DFT results

[HSE] lanthanum nickel antimonide (La2NiSb) (Amm2), in the unit cell of Sc2NiSb: density of states within about 0.2 eV of the Fermi level = 0.552 states/eV per atom, mean Fermi velocity = 4.514 10⁵ m/s
[EAM (force field)] intermetallic Ni5Al (Cmmm), uniaxial [001] strain of -4.5%: energy relative to the unstrained cell = 3.101 meV/atom, uniaxial stress, positive in tension = -1.711 GPa
[r²SCAN] AlSH (P-6m2): energy of formation = -0.18 eV per atom
[TM] intermetallic LaRhNiZn (R3m): density of states within about 0.2 eV of the Fermi level = 0.566 states/eV per atom, mean Fermi velocity = 4.136 10⁵ m/s
[OFR2] Mg3Y3AuSi2 (P-62m): density of states within about 0.2 eV of the Fermi level = 0.267 states/eV per atom
[r²SCAN] K2GaF5 (P4/mmm), on the lattice of K2AlF5: mean distance to the nearest neighbour = 2.096 Å, mean distance from the Ga site to its 6 nearest neighbours = 1.864 Å
[revTPSS] CaMgSeS (Amm2): volume = 24.0 Å³ per atom
[r²SCAN] cesium iodide (CsI) (Fm-3m) (remark: without LO-TO splitting): top optical phonon = 62 cm⁻¹ [experimental value: CsI (Pm-3m): highest zone-centre phonon 63.71 cm⁻¹ (measured phonon dispersion)]
[GGA-PBEsol] BaCu2HfSe4 (I222) (remark: doubtful): mean electronic relative permittivity = 8.131, long-wavelength refractive index (mean over directions) = 2.851
[vdW-DF-cx] Hf2TaSe4Te2 (P3m1), ε = +1% along [1-100], all other strain components zero: density of states within about 0.2 eV of the Fermi level = 0.379 states/eV per atom
[rSCAN] intermetallic LiTaPtHg (F-43m) (remark: doubtful): hole mass (harmonic mean over directions) = 0.451 m_e
[GGA-PBEsol] SnSiGe2 (Pmm2) (remark: without LO-TO splitting): top optical phonon = 355 cm⁻¹
[GGA-PBEsol] Sc4PSb3 (Cmmm): lattice constant a = 8.075 Å, lattice constant b = 11.34 Å, lattice constant c = 3.978 Å, density = 5.253 g/cm³, mean distance to the nearest neighbour = 2.771 Å
[GAM] CaTa2O6 (P4/mmm): energy of formation = -2.54 eV per atom
[rMS-RPBEl] Ti3MoC3N (R3m): computed band gap = 0.00 eV
[r²SCAN0] scandium indium aluminum nitride (Sc2InAl2N5) (R3m): computed smallest direct gap = 3.898 eV
[PET-OMat-S+D3(BJ) (machine-learned potential)] magnesium cadmium mercury sulfide (Mg2CdHg4S7) (R3m): shear modulus (Hill average) = 15.53 GPa, Young's modulus (Hill average) = 42.65 GPa, elastic constant C11 = 82.91 GPa, elastic constant C12 = 45.18 GPa, elastic constant C13 = 40.53 GPa, elastic constant C33 = 85.70 GPa
[GGA-PBEsol] In5As2Sb3 (R-3m) (remark: without LO-TO splitting): top optical phonon = 127 cm⁻¹
[HSE] rubidium indium bismuth iodide (RbIn2BiI6) (R3) (remark: without LO-TO splitting): top optical phonon = 108 cm⁻¹
[r²SCAN+D3(BJ)] Ba2SeH2 (I4/mmm) (remark: without LO-TO splitting): top optical phonon = 872 cm⁻¹
[EAM (force field)] intermetallic Ti2Al (P-62m) (remark: without LO-TO splitting): top optical phonon = 283 cm⁻¹
[HSE] intermetallic Zr2Ir (I4/mcm): computed band gap = 0.00 eV [experimental value: band gap 0 eV (a metal, no gap)]
[DFT-LDA] intermetallic SrCe3Hg4 (Im-3m) (remark: doubtful: it includes the strain energy of another functional's geometry): energy of mixing from CeHg and SrHg in the Pm-3m structure = 15.64 meV/atom
[SOGGA] MgO (P42/mnm) (remark: without LO-TO splitting): top optical phonon = 606 cm⁻¹ [experimental value: MgO (rocksalt, Fm-3m): highest zone-centre phonon 396 cm⁻¹ (single crystal, 300 K, infrared spectroscopic ellipsometry)]